Simulation summary

Formula; Symmetry; System; expt.; Functional; Remark; top zone-centre optical mode [cm⁻¹]
LaCu2; No. 191; -; -; PET-OMat-S (machine-learned potential); without LO-TO splitting; 177
NaCl-type CsCl; -; -; CsCl (Pm-3m): highest zone-centre phonon 101 cm⁻¹ (film, far-infrared transmission); DFT (PBE); without LO-TO splitting; 87
monoclinic LiBO2; -; -; -; DFT (PBEsol); without LO-TO splitting; 1461
K2TaNbO6; No. 123; +1% biaxial strain in the (110) plane; -; PET-MAD-S 1.6 (machine-learned potential); without LO-TO splitting; 705